First-principles data

Compound & Symmetry & System & Method & Remark & Result & observed \\
\hline
InSc$_2$N$_3$ & P3m1, no. 156 & in the unit cell of InGa$_2$N$_3$ & PBEsol & - & mean NN distance 2.008 Å; ⟨d⟩ from the Sc site to its 4 NNs 2.004 Å & - \\
In$_2$GaAlO$_6$ & Cm, no. 8 & (001) plane strained biaxially by -2% & r2SCAN & - & cell volume per atom 11.4 Å3/atom & - \\
LiScZn4Ge4 & P4mm & on the lattice of LiLaZn4Ge4 & r2SCAN & - & calculated electronic band gap 0.00 eV & - \\
Mo2SSe3 & - & sheet & GFN1-xTB (tight binding) & - & hole conductivity effective mass (directional harmonic mean) 1.966 mₑ & - \\
MoSeTe & - & ultrathin sheet & r2SCAN & doubtful & valence band maximum below the vacuum level 4.96 eV & - \\
LiPbSi & P6$_3$/mmc, no. 194 & - & PBEsol & doubtful & electronic density of states near the Fermi level (within about 0.2 eV) 0.379 states/eV per atom & - \\
NbWAl & P-6m2 & - & MACE-MPA-0 (machine-learned potential) & without LO-TO splitting & highest Γ-point phonon frequency 242 1/cm & - \\
BAlP2 & P-4m2 & - & PBE & - & cell volume per atom 16.0 Å3/atom & - \\
LiBSiO$_4$ & I$\bar{4}$, no. 82 & - & PBE & - & hole conductivity effective mass (directional harmonic mean) 2.322 mₑ & - \\
CdVGeO5 & C2/c & - & PBE+U & - & cell volume per atom 12.2 Å3/atom & - \\
SnSb$_2$S$_2$Te$_2$ & - & ultrathin sheet, +2% equibiaxial in-plane strain & HSE06@PBE & - & calculated electronic band gap 0.47 eV & - \\
Cu2Al3 & P-3m1 & - & r2SCAN & - & cell volume per atom 14.5 Å3/atom & - \\
TiSn$_3$S$_3$Se$_5$ & P3m1, no. 156 & - & HSE06 & - & calculated smallest direct gap 1.087 eV & - \\
HfSi$_5$N$_8$ & R$\bar{3}$m, no. 166 & - & GFN1-xTB (tight binding) & - & lowest optical-branch frequency at the BZ center (negative for an imaginary mode) 136.6 1/cm & - \\
PbBi$_2$TiO$_6$ & R3, no. 146 & - & r2SCAN & - & formation enthalpy -1.87 eV/atom & - \\
Fe3Co2Ni & P4/mmm & -0.5% biaxial strain in the (100) plane & EAM (force field) & - & energy difference ΔE with respect to the unstrained lattice 0.177 meV per atom; ⟨σ$_∥$⟩ (tension positive) -0.519 GPa & - \\
Si5GeN8 & Cc & -1% biaxial strain in the (001) plane & PBEsol & - & calculated smallest direct gap 4.417 eV & - \\
Mg$_2$ZnO$_3$ & P3m1, no. 156 & ε$_{biax}$ = -2.4% in the (0001) plane, all other strains zero & mBJ & - & hole conductivity effective mass (directional harmonic mean) 1.449 mₑ & - \\
In$_2$GaP$_3$ & P3m1, no. 156 & - & PBEsol & - & isotropic shear modulus μ (Hill approximation) 36.57 GPa; isotropic Young's modulus in the Voigt–Reuss–Hill (VRH) scheme 93.62 GPa; stiffness matrix element C11 124.3 GPa; stiffness matrix element C12 45.14 GPa; stiffness matrix element C13 39.72 GPa & - \\
PbSb2O6 & P-31m & +0.8% biaxial strain in the (10-10) plane & r2SCAN & - & hole conductivity effective mass (directional harmonic mean) 0.683 mₑ; energy difference ΔE with respect to the unstrained lattice 0.967 meV per atom; ⟨σ$_∥$⟩ (tension positive) 1.317 GPa & - \\
CuFe & P$\bar{6}$m2, no. 187 & (10$\bar{1}$0) plane strained biaxially by -3% & PBE & - & total magnetic moment per atom 1.24 μ_B/atom & unstrained CuFe (alloy, Fm-3m): saturation moment per atom = 1.162 μB (0 K, saturation magnetization) \\
AlB$_3$N$_2$P$_2$ & Pmm2, no. 25 & - & LDA & - & calculated electronic band gap 0.00 eV & - \\
SnPbSe2 & P4/mmm & - & PBEsol & - & cell volume per atom 27.3 Å3/atom & - \\
GaHF & F$\bar{4}$3m, no. 216 & at a pressure of 12 GPa & PBEsol & - & electronic density of states near the Fermi level (within about 0.2 eV) 0.525 states/eV per atom; avg. Fermi velocity v$_F$ 3.195 10⁵ m/s & - \\